PET-OMat-S+D3(BJ) (machine-learned potential) gives Al3As3Si3Se2S (P31m, No. 157) a volume of 22.8 Å^3/atom.
PBEsol0 gives In5Al2As5Sb2 (R3m, No. 160) a calculated E_g (direct) of 0.498 eV.
PBEsol gives LiBiS2 (R-3m, No. 166) (+1.5% biaxial strain in the (0001) plane) a lowest zone-center optical phonon frequency (negative if imaginary) of 78.40 cm-1.
r2SCAN predicts that ScCu4In (F-43m, No. 216) (+0.8% uniaxial strain along [001]) has a calculated band gap of 0.00 eV.
Experimentally, CuC2N3 (Cmcm) has a highest zone-centre phonon of 2294 cm⁻¹ (powder, Raman and infrared spectroscopy). LDA predicts that copper(I) dicyanamide (Cmcm, No. 63) (remark: doubtful: it relaxed to a cell whose proportions differ from the given one's by over 8%; without LO-TO splitting) has a highest-frequency Γ mode without LO–TO splitting of 2378 cm-1.
r²SCAN+SOC predicts that Ba2SnS4 (P21/m, No. 11) has a CBM effective mass of 0.52 m₀.
PET-OMat-S (machine-learned potential) gives BeIn2SnAs2P2 (C2, No. 5) (at 3 GPa) (remark: without LO-TO splitting) a highest-frequency Γ mode without LO–TO splitting of 565 cm-1.
r2SCAN predicts that Cs3Rb3H3Br2Cl (Cm, No. 8) has a CBM effective mass of 0.50 m₀.
r2SCAN predicts that FePtNi (I4mm, No. 107) (+2.4% biaxial strain in the (110) plane) has a lattice parameter a of 2.681 Å, a c lattice constant of 10.87 Å, a theoretical density of 13.18 g/cm^3, a mean NN distance of 2.532 Å, a min. Fe–1NN distance of 2.479 Å and a maximum distance from Fe to its first-shell neighbors of 2.712 Å.
As measured, Y2O2S (P-3m1) has a static permittivity of 18 (approximate). PBEsol predicts that yttrium oxide sulfide (C2/c, No. 15) has a static ε_r of 23.7.
r2SCAN predicts that zinc germanate (Cmmm, No. 65) has a ΔE_f of -1.68 eV/atom.
HSE06 gives cobalt monosilicide (Pnma, No. 62) (-1.2% biaxial strain in the (001) plane) a density of states within about 0.2 eV of the Fermi energy of 0.169 states/eV per atom, an E(ε) − E(0) of 4.065 meV atom⁻¹ and a half-trace of the in-plane stress tensor (compression negative) of -4.965 GPa.